DFT (PBE) run on lead cadmium sulfide (PbCdS2) in R3m finished: a-axis length = 4.253 angstrom, c = 46.86 angstrom, ρ = 5.208 g/cc, average nearest-neighbor distance ⟨dNN⟩ = 2.665 angstrom
DFT (PBE) run on sodium tantalum niobium oxide (Na2TaNbO6) in P4/mmm (remark: doubtful) finished: hole eff. mass (directional harmonic avg.) = 1.660 m_e
rev-vdW-DF2 run on GaAl2BN4 in Pmm2 finished: me* = 0.35 m_e
DFT (PBEsol) run on GeHfO4 in P21/m, +1.5% uniaxial strain along [100] (remark: doubtful: the cell may not be fully relaxed) finished: me* = 0.65 m_e
SevenNet-l3i5 (machine-learned potential) run on scandium indium oxide (ScInO3) in I4/mcm finished: E_form = -2.0 eV per atom
DFT-LDA run on Mn-Ga-Sn compound Mn6GaSn in P-6m2 (remark: doubtful: it includes the strain energy of another functional's geometry) finished: E_form = 0.1 eV per atom
DFT (PBEsol) run on Ba2ZrTiO6 in Fm-3m finished: calculated bandgap energy = 2.3 eV [observed: Ba2ZrTiO6 (alloy, Pm-3m): band gap 3.3 eV (diffuse reflectance)]
revPBE run on gallium tantalum carbide (GaTaC2) in P6_3mc finished: lowest Γ-point phonon frequency excluding acoustic modes (imaginary reported as negative) = 53.85 cm⁻¹
rev-vdW-DF2 run on Sc2Ge2Te5 in P-3m1 finished: a-axis length = 4.169 angstrom, c = 17.06 angstrom, ρ = 5.645 g/cc, average nearest-neighbor distance ⟨dNN⟩ = 2.916 angstrom, minimum first-shell distance around Ge = 2.964 angstrom, longest Ge bond length in the first coordination shell = 2.992 angstrom
DFT (PBEsol) run on vanadium tantalum oxide (VTaO4) in I4_1md, (001)-plane biaxial strain: +2%, cell clamped out of plane finished: average nearest-neighbor distance ⟨dNN⟩ = 1.994 angstrom, minimum first-shell distance around V = 2.007 angstrom, longest V bond length in the first coordination shell = 2.032 angstrom
DFT (PBEsol) run on calcium gold arsenide (CaAuAs) in P6_3/mmc, +2% (10-10) biaxial strain (remark: without LO-TO splitting) finished: highest-frequency Γ mode without LO–TO splitting = 205 cm⁻¹
DFT (PBE) run on AlSi2TaO8 in I-4m2 finished: E_form = -2.6 eV per atom
MACE-MPA-0 (machine-learned potential) run on ruthenium cobalt nickel silicide (RuCoNiSi6) in P3m1, +3% (0001) biaxial strain finished: atomic volume = 14 Å^3/atom
DFT-LDA run on NaCl-type silver(I) fluoride, ε_[001] = +1.2%, uniaxial finished: lowest Γ-point phonon frequency excluding acoustic modes (imaginary reported as negative) = 195.7 cm⁻¹
PBEsol+D3 run on Zn4SeTe3 in R3m, ε_[0001] = +1.5%, uniaxial finished: calculated bandgap energy = 0.6 eV
TPSS run on rock-salt SrO in Fm-3m finished: calculated bandgap energy = 3.4 eV [observed: band gap 5.7 eV]
GFN1-xTB (tight binding) run on hexagonal dinickel silicide finished: atomic volume = 13 Å^3/atom [observed: volume 10.22 Å³/atom (diffraction)]
DFT (PBE) run on AsFeO3 in R3m, +2.25% shear, axes [1-100] and [0001] (remark: doubtful) finished: me* = 4.48 m_e
DFT-LDA run on indium gallium aluminum nitride (InGa4AlN6) in Cm, ε_[100] = +1%, uniaxial finished: a-axis length = 11.93 angstrom, cell length b = 3.189 angstrom, c = 7.604 angstrom, ρ = 6.010 g/cc, average nearest-neighbor distance ⟨dNN⟩ = 1.930 angstrom, minimum first-shell distance around In = 2.085 angstrom
PET-OMat-S (machine-learned potential) run on Ge4Si5C5 in Cm, ε_[100] = -2.4%, uniaxial finished: atomic volume = 14 Å^3/atom
DFT (PBE) run on rubidium zirconium selenide (Rb4ZrSe4) in P-43m, (110)-plane biaxial strain: +2%, cell clamped out of plane finished: me* = 0.46 m_e
r2SCAN meta-GGA run on TiW2CN2 in P3m1, P = 2 GPa finished: atomic volume = 12 Å^3/atom
PET-MAD-S 1.6 (machine-learned potential) run on iridium tungsten oxide (IrWO5) in Amm2, ε_[010] = -2%, uniaxial finished: atomic volume = 13 Å^3/atom
DFT (PBEsol) run on HgCdSe2 in P3m1, +4.5% shear strain between [1-100] and [0001] finished: E_strain = 2.104 meV/atom, shear stress τ = 0.524 GPa
DFT (PBEsol) run on cubic spinel zinc thioaluminate (remark: without LO-TO splitting) finished: highest-frequency Γ mode without LO–TO splitting = 443 cm⁻¹
DFT (PBEsol) run on ruthenium iridium oxide (RuIrO4) in Cmmm finished: E_form = -1.0 eV per atom
HSE06 hybrid DFT run on wurtzite aluminum nitride, +1.5% shear, axes [0001] and [1-100] finished: calculated smallest direct gap = 5.692 eV [observed: unstrained AlN (P63mc): band gap 6.02 eV (298 K, direct)]
PBE+D3(BJ) run on beta-silicon nitride, +2% (0001) biaxial strain (remark: doubtful) finished: hole eff. mass (directional harmonic avg.) = 1.155 m_e
PBE+U run on FeNi2TeO6 in R3 finished: atomic volume = 11 Å^3/atom
DFT (PBEsol) run on rubidium potassium copper oxide (RbKCu2O4) in Amm2, (001)-plane biaxial strain: +1.6%, cell clamped out of plane finished: average nearest-neighbor distance ⟨dNN⟩ = 2.057 angstrom, minimum first-shell distance around Rb = 2.750 angstrom, longest Rb bond length in the first coordination shell = 2.921 angstrom
DFT (PBEsol) run on Sr2AlTaO6 in C2/m, +1.5% uniaxial strain along [010] finished: calculated bandgap energy = 3.5 eV
RPBE run on Ru in Fm-3m finished: K0 = 291 GPa [observed: Ru (P63/mmc): bulk modulus 320.8 GPa (300 K)]